Simulation summary

SiSn [Pm-3m, no. 221] | GFN1-xTB (tight binding) | V/N: 17.2 Å3/atom
silver (Ag) | PBE | ⟨vF⟩: 13.90 10⁵ m/s | modulus of rigidity (Hill average): 27.85 GPa | Hill-averaged Young's modulus: 75.82 GPa | second-order elastic constant C11: 111.2 GPa | second-order elastic constant C12: 81.13 GPa | second-order elastic constant C44: 42.03 GPa [experiment: shear modulus 30.3 GPa (293 K, isotropic aggregate), Young's modulus 82.7 GPa (fcc), C11 124 GPa (single crystal, 300 K), C12 93 GPa (cubic, single crystal, 298 K, adiabatic), C44 46.12 GPa (300 K, adiabatic)]
Sc3Ga2N5 [C2/m] | PBEsol | me*: 0.40 m₀
Ag2AsO3F [C2/c, no. 15], -4.5% uniaxial strain parallel to [100] | r2SCAN | theoretical bandgap: 0.49 eV
KCuH3 [I4/mcm], +1.2% uniaxial strain along [110] | PBEsol (remark: doubtful: the cells may differ in a second way, such as a distortion that only some of them made, so their differences needn't come from the stated change; without LO-TO splitting) | highest Γ-point phonon frequency: 1508 1/cm
CSi7 [Amm2], -1% uniaxial strain along [010] | AM05 | density of states within about 0.2 eV of the Fermi energy: 0.102 states/eV per atom
Hf2Pd [I4/mmm, no. 139] | PBE+SOC | density of states within about 0.2 eV of the Fermi energy: 0.600 states/eV per atom | ⟨vF⟩: 4.683 10⁵ m/s
PdNiGeSi [Pmm2, no. 25], pressurized to 3 GPa | optB86b-vdW | V/N: 13.6 Å3/atom
rock-salt thulium antimonide | r2SCAN+rVV10 | ⟨vF⟩: 1.298 10⁵ m/s | spin polarization near the Fermi level: -86.82 % | largest local spin magnetic moment μ_spin: 1.562 μB
WMo3N2 [Cm, no. 8], under biaxial strain of -3% in the (001) plane | r2SCAN | longest Mo–X distance (X = first-shell neighbor): 2.184 Å | (001) out-of-plane strain: 4.405 %
Nb2W3 [Fmmm, no. 69], under biaxial strain of +3% in the (001) plane | AM05 | theoretical bandgap: 0.00 eV
NaCl-type cupric oxide, pressurized to 12 GPa | PET-MAD-S 1.6 (machine-learned potential) | V/N: 8.7 Å3/atom [experiment: CuO (C2/c) at ambient pressure: volume 10.13 Å³/atom (diffraction)]
Ga2AlSbAs2 [P3m1, no. 156], -3% uniaxial strain parallel to [11-20] | PET-OMat-S+D3(BJ) (machine-learned potential) | lowest Γ-point phonon frequency excluding acoustic modes (imaginary reported as negative): 43.30 1/cm
InSc3O6 [Pm, no. 6] | rSCAN (remark: doubtful: it includes the strain energy of another functional's geometry) | ΔEf: -3.22 eV per atom
barium zinc oxysulfide (BaZnOS) [Cmcm, no. 63] | r2SCAN+D3(BJ)-ATM | ΔEf: -2.11 eV per atom
Si3C [R3m, no. 160], pressurized to 20 GPa | PET-OMat-S (machine-learned potential) | V/N: 12.3 Å3/atom